First-principles data

According to GGA-PBEsol, rhombohedral ordered Ga<sub>0.5</sub>Al<sub>0.5</sub>BN<sub>2</sub> (space group R3m) (at a pressure of 10 GPa) has a computed E<sub>g</sub> of 2.5 eV.
According to r²SCAN+rVV10, orthorhombic ordered Sn<sub>0.5</sub>Ge<sub>0.25</sub>Si<sub>0.25</sub>O<sub>2</sub> (space group Cmmm) has a computed E<sub>g</sub> of 2.4 eV.
According to HSE, monoclinic ordered Ba<sub>0.25</sub>Sr<sub>0.5</sub>Ca<sub>0.25</sub>Te (space group P2/m) (biaxially strained by +1% in the (100) plane, cell otherwise fixed) has a computed E<sub>g</sub> of 2.4 eV.
At the HSE level, tetragonal KN<sub>3</sub> (ε_[100] = -3%, uniaxial) shows a computed E<sub>g</sub> of 5.5 eV.
According to HSEsol, NiSb2 (space group Fm-3m) has a computed E<sub>g</sub> of 0.0 eV.
According to HISS, FeSi-type RuSi (space group P213) has a computed E<sub>g</sub> of 1.0 eV. Measurements on it find a band gap of 0.26 eV (electrical transport).
According to AM05, tetragonal Ga<sub>2</sub>Ag<sub>2</sub>La (space group I4/mmm) has a computed E<sub>g</sub> of 0.0 eV.
At the r²SCAN level, tetragonal AuNiCaSi<sub>2</sub> (space group I-4m2) shows a computed E<sub>g</sub> of 0.0 eV.
According to HSE, rhombohedral PtPdF<sub>6</sub> (space group R-3) (ε_[0001] = +1%, uniaxial) (remark: doubtful: it relaxed to a cell whose proportions differ from the given one's by over 8%) has a computed E<sub>g</sub> of 0.0 eV.
According to HSE, monoclinic ordered BeSnP<sub>1.5</sub>Sb<sub>0.5</sub> (space group C2) has a computed E<sub>g</sub> of 1.0 eV.
At the HSE level, trigonal ordered Cd<sub>0.5</sub>Hg<sub>0.5</sub>Be<sub>2</sub>S<sub>3</sub> (space group P3m1) shows a computed E<sub>g</sub> of 1.5 eV.
At the GGA-PBEsol level, AgCd2InS4 (space group I-42m) (-4.5% biaxial strain in the (001) plane, other dimensions held) shows a computed E<sub>g</sub> of 0.8 eV.
At the GGA-PBEsol level, cubic AlSrO<sub>3</sub> (space group Pm-3m) (shear strain of +1.5% between the [110] and [001] directions) shows a computed E<sub>g</sub> of 0.0 eV.
At the rSCAN level, Tl4InP3S3 (space group Pmm2) shows a computed E<sub>g</sub> of 0.2 eV.
At the HSE level, Fe3GaSi2 (space group P6/mmm) (+1.6% biaxial strain in the (0001) plane) shows a computed E<sub>g</sub> of 0.0 eV.
According to WC, monoclinic Al<sub>2</sub>ScYN<sub>4</sub> (space group P2/m) ((001) in-plane biaxial strain of +3.6%) has a computed E<sub>g</sub> of 0.5 eV.
According to HSE, monoclinic AgMgSe<sub>2</sub>O<sub>6</sub> (space group C2/m) (ε_[100] = -1.2%, uniaxial) has a computed E<sub>g</sub> of 0.0 eV.
At the HSE level, CaLaAgGa (space group F-43m) (on the lattice of CaLaCuGa) shows a computed E<sub>g</sub> of 0.0 eV.
According to PBEsol+D3(BJ), Ba2CuAgCd2S5 (space group Cm) has a computed E<sub>g</sub> of 0.9 eV.
According to optB88-vdW, RbCdSbBr2Cl4 (space group C2) has a computed E<sub>g</sub> of 3.3 eV.
At the DD-r²SCANH level, rhombohedral Zn<sub>2</sub>Be<sub>2</sub>MgS<sub>5</sub> (space group R3m) shows a computed E<sub>g</sub> of 4.6 eV.
At the r²SCAN level, orthorhombic V<sub>3</sub>HfO<sub>8</sub> (space group Immm) shows a computed E<sub>g</sub> of 0.0 eV.
According to HSE12, trigonal BeMgSbH (space group P3m1) has a computed E<sub>g</sub> of 0.0 eV.
According to GGA-PBEsol, In3Al4P4Sb3 (space group R3m) has a computed E<sub>g</sub> of 0.0 eV.